With PBE0@PBE, we obtain for the (010) surface of demicheleite-(I) (BiSI) (Pnma) (4.2 Å film) a calculated electronic band gap of 3.74 eV. When bulk BiSI (Pnma) is measured, the band gap is 1.5 eV (powder, room-temperature diffuse reflectance).
Calculations on a sheet of InS with PW91 yield an ionization energy of 6.46 eV.
Calculations on Ca$_3$ZnF$_8$ (#221) with PBE+D3(BJ) (remark: doubtful: it includes the strain energy of another functional's geometry) yield a ΔE$_{mix}$ vs. Fm$\bar{3}$m CaF$_2$ and Fm$\bar{3}$m ZnF$_2$ of 24.25 meV/atom.
Calculations on a neutral Ta vacancy (next to 4 As and 2 P) in Ta2AsP (Imm2) (36-atom cell, from the pure elements) with r²SCAN yield an E$_{form}$ of 3.72 eV.
Calculations on a sheet of GeSb2Te4 (R3m) (1 layer) with RPBE yield a calculated electronic band gap of 0.46 eV.
With PBEsol, we obtain for a neutral Ge-on-Te antisite defect (site 3 of 3) in PbGe$_3$Te$_4$ (#8) (24-atom supercell, referenced to the pure elements) an E$_{form}$ of 1.57 eV.
Calculations on Fe$_2$Ni$_2$Tl$_2$Te$_3$S (#5) with PBEsol (remark: not the ground state) yield a total magnetic moment per atom of 0.46 μB per atom.
Calculations on MoRu (#187) with PBE yield a near-Fermi-level density of states (DOS, window half-width ≈ 0.2 eV) of 0.924 states/eV per atom and a Fermi velocity averaged over the Fermi surface of 4.934 10⁵ m/s.
Calculations on the (001) zirconium titanate surface (#13) (10.2-Å-thick slab) with PBEsol yield an electron affinity (EA) of 3.86 eV.
Calculations on the (110) Mn$_2$ZnAl surface (#123) (5.8-Å-thick slab) with revPBE yield a work function Φ of 3.92 eV.
With r²SCAN+D3(BJ)-ATM, we obtain for a free-standing 2D crystal of WSTe (#160) (2-layer) (remark: doubtful) an electron affinity (EA) of 5.77 eV.
With PBE, we obtain for a (110)-oriented surface of hawleyite (cadmium monosulfide) (18.7-Å-thick slab) an ionization energy of 5.98 eV. Experimentally, CdS (phase not stated) has an ionisation energy of 6.7 eV (single crystal, (110) face, 1x1 surface).
Calculations on Hf at the Nb position in YNbB$_4$ (#47) (1 of 4 replaced) with PBEsol yield an energy of substitution of -0.63 eV.
Calculations on the (010) polar orthorhombic zirconium(IV) oxide surface (15.3-Å-thick slab) with revPBE yield a calculated electronic band gap of 3.35 eV. Measurements on bulk ZrO2 (P21/c) find a band gap of 5.5 eV.
Calculations on the (10$\bar{1}$0) NiAs-type PtSb surface (#194) (14.6-Å-thick slab) with PBE yield a ⟨d$_{NN}$⟩ of 2.755 Å, a slab thickness d between the centres of the outermost atoms of 13.07 Å and a shortest interatomic distance of 2.733 Å.
Calculations on the (110) AuSn$_3$ surface (#123) (6.3-Å-thick slab) with PBEsol (remark: doubtful) yield a near-Fermi-level density of states (DOS, window half-width ≈ 0.2 eV) of 0.595 states/eV per atom.
Calculations on GeSn$_3$O$_8$ (#47) with LDA yield an enthalpy of formation of -1.85 eV atom⁻¹.
With r²SCAN, we obtain for the (11-20) surface of Nb3VN4 (P-6m2) (7.3 Å film) a near-Fermi-level density of states (DOS, window half-width ≈ 0.2 eV) of 0.444 states/eV per atom.
Calculations on a neutral Cs interstitial in vacancy-ordered double perovskite Cs2MoCl6 (Fm-3m) (36-atom cell) with r²SCAN yield a total magnetization of the cell of 9 μB and a maximum site-projected spin moment of 1.654 μB.
With r²SCAN, we obtain for the (11$\bar{2}$0) GaAlAs$_2$ surface (#156) (16.0-Å-thick slab) a calculated electronic band gap of 1.48 eV.
Calculations on a free-standing 2D crystal of WSeTe (#164) (2-layer) with PBE+D3(BJ) yield a calculated electronic band gap of 0.78 eV.
With r²SCAN, we obtain for a free-standing 2D crystal of W$_2$S$_3$Se (#8) (2-layer) (remark: doubtful) an electron affinity (EA) of 3.62 eV.
Calculations on Bi at the Sb position in marcasite-type nickel diantimonide (1 of 16 replaced) with revPBE yield a near-Fermi-level density of states (DOS, window half-width ≈ 0.4 eV) of 0.456 states/eV per atom.
Calculations on a neutral Li interstitial defect in sodium chromate(VI) (#63) (calculated in a cell of 28 atoms) with PBE yield a total magnetization of the cell of 1 μB and a maximum site-projected spin moment of 0.366 μB.